Task: estimate the optB88-vdW result for hexagonal W5B21 [#176].
Answer: cell length a 8.992 Å and c-axis lattice parameter 6.400 Å

Q: What does DFT-PBE give for orthorhombic CsGdCdSe3 [#63]?
A: The cell length a is 4.348 Å, the b-axis lattice constant is 16.348 Å and the c-axis lattice parameter is 11.286 Å.
Experiment gives CsGdCdSe3 (Cmcm) a = 4.278, b = 15.832, c = 11.155 Å (153 K, diffraction, on the paper's own axes).

Task: estimate the AM05 result for tetragonal Nb5Ga3 [#140].
Answer: cell length a 10.234 Å and c-axis lattice parameter 5.013 Å
Measurements on Nb5Ga3 (I4/mcm) find a = 10.32, c = 5.06 Å (W5Si3 type).

Q: What does DFT-HSE06 give for rock salt yttrium mononitride?
A: The cell length a is 4.884 Å.
When YN (Fm-3m) is measured, a = 4.877 Å (NaCl type, 296 K).

Q: What does r2SCAN+D4 give for cubic metallic lead (Pb) [#225]?
A: The cell length a is 4.973 Å.
As measured, it has a = 4.941 Å (ccp).

Q: What does HSE06+D3 give for monoclinic barium pentatitanate (BaTi5O11) [#14]?
A: The cell length a is 7.460 Å, the b-axis lattice constant is 13.921 Å, the c-axis lattice parameter is 9.828 Å and the β is 130.21 degrees.

Task: estimate the revPBE result for YNiAl [P-62m].
Answer: cell length a 7.087 Å and c-axis lattice parameter 3.863 Å
Measurements on YNiAl (P-62m) find a = 7.036, c = 3.839 Å (polycrystal, powder X-ray diffraction).

Q: What does LAK give for cubic KOs2O6 [#227]?
A: The cell length a is 10.160 Å.
Experiment gives KOs2O6 (Fd-3m) a = 10.099 Å (β-pyrochlore).

Q: What does vdW-DF-cx give for spinel ZnCr2Se4?
A: The cell length a is 10.467 Å.
Experiment gives it a = 10.494 Å (spinel).

Q: What does r2SCAN0 give for tetragonal europium diselenide (EuSe2) [#140]?
A: The cell length a is 6.413 Å and the c-axis lattice parameter is 7.868 Å.
Experimentally, it has a = 6.396, c = 7.859 Å (tetragonal, single crystal, 273 K, single-crystal X-ray diffraction).

Q: What does OFR2 give for cubic Co2MnSn [#225]?
A: The cell length a is 5.912 Å.
In experiments on Co2MnSn (Fm-3m), a = 6 Å (L2_1 full Heusler).

Q: What does vdW-DF-cx give for CaCl2-type calcium bromide?
A: The cell length a is 6.486 Å, the b-axis lattice constant is 6.895 Å and the c-axis lattice parameter is 4.290 Å.
In experiments on it, a = 6.584, b = 6.871, c = 4.342 Å (diffraction, on the paper's own axes).

Task: estimate the RPBE result for Pb4Ga4GeS12 [P-421c].
Answer: cell length a 13.248 Å and c-axis lattice parameter 6.570 Å
Experiment gives it a = 12.673, c = 6.128 Å.

Task: estimate the revTPSS result for B2 YIr [Pm-3m].
Answer: cell length a 3.396 Å
When YIr (Pm-3m) is measured, a = 3.4 Å (diffraction).

Task: estimate the DFT-PBEsol result for tetragonal pentamolybdenum trisilicide [#140].
Answer: cell length a 9.609 Å and c-axis lattice parameter 4.871 Å
As measured, it has a = 9.62, c = 4.9 Å (pure, not carbon-stabilised).

Task: estimate the DFT-PBEsol result for Pr2Te4O11 [C2/c].
Answer: cell length a 12.624 Å, b-axis lattice constant 5.242 Å, c-axis lattice parameter 16.319 Å and β 105.79 degrees